At the GLLB-SC level, Ba2YNbO6 in Fm-3m (-4.5% uniaxial strain along [111], other dimensions held) shows a calculated Eg (direct) of 5.640 eV. In experiments on unstrained Ba2YNbO6 (Fm-3m), the band gap is 3.8 eV (powder, diffuse reflectance). At the DFT-PBE level, Ba2ScTaO6 in P4/mmm shows a calculated Eg (direct) of 1.331 eV. As measured, Ba2ScTaO6 (Fm-3m) has a band gap of 4.66 eV (powder, diffuse reflectance).